How well do first-principles methods describe C4N4S3 (Pbcn)?

Volume: calculated: r²SCAN+rVV10 15.42 Å³/atom | measured: 16.31 Å³/atom (293 K, diffraction)